BNTi2 (Cmcm), neutral N vacancy (V_N), 32-atom supercell, referenced to the pure elements
functional: PET-MAD-S 1.6 (machine-learned potential)
formation energy: 3.73 eV

AsBa2GaPd6 (R-3m)
functional: PET-MAD-S 1.6 (machine-learned potential)
elastic constant C44: 16.90 GPa
Poisson's ratio (Hill average): 0.389
longitudinal speed of sound in a polycrystal: 3.871 km/s
transverse speed of sound in a polycrystal: 1.648 km/s
elastic Debye temperature: 198.2 K

O4SiTi (F-43m), neutral interstitial H atom (H_i), 24 atoms per supercell
functional: LDA+U
net spin moment of the cell: 1 μB
largest spin moment on one atom: 0.925 μB

BaCrF8Sr2 (P-1), (1 1 0) face, 7.1 Å slab
functional: PBEsol+DMFT
computed band gap: 4.01 eV

BaRh2Si2 (P2_1/c)
functional: r2SCAN
volume: 20.4 Å³/atom

C3FeLa3 (Cmcm), (1 1 0) face, 13.4 Å slab
functional: HSE06
remark: doubtful
work function: 2.60 eV

FePt5 (P4/mmm), (1 1 0) face, 7.7 Å slab
functional: PBEsol+DMFT
largest lasting moment of a d shell in the paramagnet: 2.947 μB
largest instantaneous moment of a d shell: 3.079 μB

MgPt8 (I4/mmm), Cu dopant on a Pt site (Cu_Pt) (next to 1 Mg and 11 Pt), 1-in-24 replacement
functional: r2SCAN
lattice constant a: 8.320 Å
lattice constant c: 3.933 Å
mean distance from the doped site to its 12 nearest neighbours: 2.756 Å
change in volume per atom: -0.610 %

NbO4V (C2/c), (1 1 0) face, 8.8 Å slab
functional: r2SCAN+D3(BJ)-ATM
surface energy: 1.41 J/m2

Pt3Te8V (P-3m1), Bi dopant on a Pt site (Bi_Pt) (site 2 of 2), 1-in-9 replacement
functional: rVV10
lattice constant a: 4.092 Å
lattice constant c: 22.95 Å
mean distance from the doped site to its 6 nearest neighbours: 3.063 Å
change in volume per atom: 3.208 %

Ga2Mn2Sn (P-3m1)
functional: LDA
magnetic moment: 0.82 μB/atom

Mo6Ta5W (Immm), (0 0 1) face, 20.3 Å slab
functional: r2SCAN
surface energy: 2.96 J/m2

Ga3Ge2NiSc3 (P31m)
functional: r2SCAN
lattice constant a: 6.652 Å
lattice constant c: 3.939 Å

Au2KPSe4 (I222), Ge dopant on a P site (Ge_P), 1-in-4 replacement
functional: PBEsol
substitution energy: -0.38 eV

C3CoN2PSr3 (Pm)
functional: r2SCAN+rVV10
formation energy: -0.61 eV/atom

Pt2RuSc3 (P-3m1), (10-10) face, 3.9 Å slab
functional: GAM
density of states within about 0.2 eV of the Fermi level: 0.665 states/eV per atom

paraelectric ISSb, Cd dopant on a Sb site (Cd_Sb), 1-in-8 replacement
functional: LDA
computed widest gap near the Fermi level: 1.480 eV
computed gap between filled and empty levels: 0.000 eV
experimental value: undoped ISSb (paraelectric orthorhombic Pnma): band gap = 1.89 eV (single crystal, 300 K, optical absorption spectroscopy)

Ag2Ba2CaS4 (C2/m), neutral Ag vacancy (V_Ag), 36-atom supercell, referenced to the pure elements
functional: PBEsol
formation energy: 0.96 eV

NiAgCu4 (P-3m1), (10-10) surface, 4.5 Å film
functional: HSE06
density of states within about 0.2 eV of the Fermi level: 0.229 states/eV per atom
spin polarisation near the Fermi level: -6.91 %
largest spin moment on one atom: 0.964 μB

MnSnS4 (P2/m), sheet, 1 layer
functional: r2SCAN+rVV10
ionization potential: 6.61 eV

CaY2Au2CuIn3 (Cm), Pt substituting for Au, 1 in 6
functional: LDA
density of states within about 0.4 eV of the Fermi level: 0.494 states/eV per atom

Cu2LaNi2Sc (P-3m1)
functional: PET-OMat-S (machine-learned potential)
bulk modulus: 85 GPa

AlNbNi2 (P6_3/mmc), Zn dopant on an Al site (Zn_Al), 1-in-8 replacement
functional: OFR2
remark: doubtful: the average over energy may be far from the value at the Fermi level itself, and can even change the other way
density of states within about 0.4 eV of the Fermi level: 0.569 states/eV per atom

Zr6PtPd (I4/mmm)
functional: r2SCAN
density of states within about 0.2 eV of the Fermi level: 0.754 states/eV per atom